DFT results

Ba2Hf2(O2)F10 in C2/m, monoclinic by r2SCAN+rVV10 => incompressibility 56 GPa
CaZn2As2 in P-3m1, temperature: 300 by derived from AMSET without the carriers' screening of phonons (r2SCAN's bands fitted to HSE06's, with spin-orbit coupling), and from the phonons' Boltzmann equation (r2SCAN) => n-type zT_max at 600 K with κ_lat extrapolated from 300 K 0.64
RbLiMg7Te6Se2 in P3m1, trigonal by HSEsol => clamped-ion dielectric permittivity ε(∞) 3.62, lowest Γ-point optical vibrational wavenumber 34 cm⁻¹, maximum zone-center phonon frequency with LO-TO splitting 371 cm⁻¹
VWSe2S2 in P-6m2, hexagonal by r2SCAN+rVV10 => incompressibility 49 GPa
Sc4Zr2Si3B3Se3 in P-62m, hexagonal by DFT-r2SCAN => modulus of elasticity in shear 100 GPa, Young's modulus (Y) 240 GPa
SF4 in P-421m by HSE06+D3 => calculated minimum direct energy gap 6.96 eV, ρ_calc 2.11 g/cm3, energy relative to the most stable decomposition products 59 meV per atom
Ti5O3N4 in C2/m, monoclinic by DFT-PBEsol => ρ_calc 4.59 g/cm3, energy relative to the most stable decomposition products 73 meV per atom, electronic density of states at the Fermi level N(E_F) 0.15 per eV per atom
TiVMoB6 in P6mm, hexagonal by linear response in r2SCAN => electron-phonon coupling constant λ 0.51
HgWS2 in P-3m1, trigonal by r2SCAN+rVV10 => volume 20.1 Å³/atom
Li2AlC in R3m, no spin by DFT-r2SCAN => calculated bandgap energy 0.00 eV
K3In13As10 in R3m, rhombohedral by r2SCAN+rVV10 => net magnetization 0.00 μB/atom
Ba10Mg2Al2OsTa2W3O30 in Immm, orthorhombic by r2SCAN+U => clamped-ion dielectric permittivity ε(∞) 6.33, minimum optical vibrational frequency 60 cm⁻¹, maximum zone-center phonon frequency with LO-TO splitting 819 cm⁻¹, largest principal value of Z*(W) 16.78 e, refractive index for light polarised along the slowest principal axis 2.97
LiSrAlSb2(21-1) surface in P2/m, monoclinic by DFT-r2SCAN => specific surface energy 0.51 J m-2
NiGe2SiO7 in P1, triclinic by r2SCANh (remark: the magnetic order is undecided) => maximum local moment m_max 1.71 μB, magnetic polarization J 0.00 T, min(E_non-FM) − E_FM 0.0 meV per magnetic atom
MgHgZn2S4 in I-42m, tetragonal, temperature: 300 by Boltzmann equation in PET-MAD, on a structure that the potential relaxed and DFT didn't => direction-averaged lattice thermal conductivity at 300 K from the phonon BTE with a machine-learning interatomic potential 3.37 W/m·K, maximum directional lattice thermal conductivity κ_lat at T = 300 K (BTE with MLIP force constants) 3.78 W/m·K, MLIP-BTE phonon thermal conductivity at 300 K, minimised over all directions 2.56 W/m·K, κ_ph anisotropy ratio (max/min, 300 K, MLFF + BTE) 1.47, average isotopically pure lattice thermal conductivity at 300 K (BTE, machine-learning potential) 3.44 W/m·K, mode-averaged relative phonon linewidth ⟨Γ/ω⟩ (MLFF + BTE, 300 K) 1.97 %
Nb2Co2InBi in I-42d, tetragonal by r2SCAN+rVV10 => volume 17.7 Å³/atom
Ba3SnTe4 in Pmm2, orthorhombic, temperature: 600, bands: hse06, doping: 21 by Boltzmann transport with scattering in proportion to the density of states (r2SCAN's bands fitted to HSE06's, with spin-orbit coupling) => Seebeck coefficient at 600 K and an electron concentration of 10²¹ cm⁻³ with a scattering rate proportional to the density of states -54 uV/K, thermoelectric power for 10²¹ holes/cm³ at 600 K assuming a relaxation time inversely proportional to the density of states 69 uV/K
La4NdRu4As2P2O6 in I4/mmm by DFT-PBEsol (remark: 4f moments left out) => net magnetization 0.00 μB/atom
KCoO2 in P4/nmm, tetragonal by r2SCAN+U+rVV10 => enthalpy of formation -1.42 eV per atom
Cd4ZnS5 in I-4 by G₀W₀@r2SCAN (with r2SCAN's spin-orbit coupling added) => minimum vertical band gap from one-shot GW with spin-orbit coupling 2.52 eV, calculated E_g,dir − E_g (G0W0+SOC) 0.00 eV
NaCuO2(10-1) surface in C2/m, monoclinic by r2SCAN+U => ionization potential (IP) 5.87 eV
HgZnSnTe4 in I-4, tetragonal, temperature: 600, bands: hse06, carriers: electrons, doping: 19 by strained cells' levels (r2SCAN, without spin-orbit coupling) => electron DP constant 1.3 eV
Sr2IrO4 in Cmce, orthorhombic by DFT-r2SCAN => maximum local moment m_max 0.35 μB, magnetic polarization J 0.00 T, min(E_non-FM) − E_FM -7 meV per magnetic atom [experiment: Sr2IrO4 (I41/acd): saturation moment per atom = 0.0071 μB (polycrystal, 5 K, weak ferromagnet, moment at 70 kOe, vibrating sample magnetometer); Sr2IrO4 (tetragonal layered perovskite, I41/acd): ordered moment = 0.36 μB (single crystal, for Ir, single-crystal neutron scattering)]
ScMgCu2 in Fm-3m, cubic by DFT-r2SCAN => volume 16.0 Å³/atom
GaSiAsSe in C2/m, monoclinic by DFT-HSE06 => calculated minimum direct energy gap 1.81 eV
Os2AlSi2 in I4/mmm, tetragonal by vdW-DF-cx (remark: the magnetic order is undecided) => maximum local moment m_max 0.30 μB, magnetic polarization J 0.13 T, Fermi-level spin polarization magnitude 36 %, min(E_non-FM) − E_FM 3 meV per magnetic atom
Nb3Ag in Cmmm, orthorhombic by DFT-r2SCAN => volume 17.8 Å³/atom
Cu2Be4SiO8 in P42/mcm, tetragonal by r2SCAN+U => minimum optical vibrational frequency 96 cm⁻¹
CrN in P63/mmc by DFT-HSE06 => calculated bandgap energy 2.46 eV
Cu2SnSiSe4 in P3121 by r2SCANh => calculated bandgap energy 1.73 eV
Ba3Ti3O6(BO3)2(0001) surface in P-62m, hexagonal by DFT-r2SCAN => ionization potential (IP) 4.66 eV
γ'-MoC in P63/mmc by r2SCAN+rVV10 => modulus of elasticity in shear 143 GPa, Young's modulus (Y) 377 GPa